MS0 run on hafnium dioxide [No. 12] finished: E_form = -3.7 eV atom⁻¹; vs experiment: HfO2 (phase not stated): formation enthalpy -271.5 kcal/mol, or -3.924 eV/atom (298 K)
r²SCANh run on Sr2MnZnO2Te2 [No. 8] finished: volume per atom = 24 A^3/atom
CHGNet 0.3.0+D3(BJ) (machine-learned potential) run on SbI3Br2Cl6 [No. 2] (remark: without LO-TO splitting) finished: maximum zone-center phonon frequency (no LO-TO splitting) = 317 1/cm
DFT (PBEsol) run on SrCaSb [No. 139] finished: bulk modulus = 35 GPa
PET-OMat-S (machine-learned potential) run on Pb2CdSeTe2 [No. 44] finished: volume per atom = 31 A^3/atom
MACE-MPA-0+D3(BJ) (machine-learned potential) run on ordered In0.6Ga0.4P0.6As0.4 [No. 44], (001) biaxial strain, ε = +1% finished: strain energy Es = 1.189 meV/atom, average of the two in-plane principal stresses (tension taken as positive) = 0.755 GPa
DFT (PBEsol) run on trilithium arsenide [No. 225] finished: mean κ_lat (T = 300 K) = 3.006 W/m-K, lattice thermal conductivity (κxx + κyy + κzz)/3 at 300 K with one isotope per element = 3.031 W/m-K
DFT (PBEsol) run on CaAg2 [C2/m] finished: volume per atom = 22 A^3/atom; vs experiment: CaAg2 (Imma): volume 23.05 Å³/atom (diffraction)